Calculations on Ge1 Mo1 O6 Sr1 in P312 with rVV10 yield a volume of 13.8 Å³ per atom. With PBEsol, we obtain for Al1 Nb1 Ru2 in P4/mmm (-1.2% uniaxial strain along [100]) a density of states within about 0.2 eV of the Fermi level of 0.314 states/eV per atom. Experiment gives PbWO4 (P21/c) a volume of 14.89 Å³/atom (diffraction). Calculations on raspite (lead tungstate) with PBE yield a volume of 15.8 Å³ per atom. With r2SCAN, we obtain for Al4 Ni1 O7 in Cmcm a largest spin moment on one atom of 1.720 μB.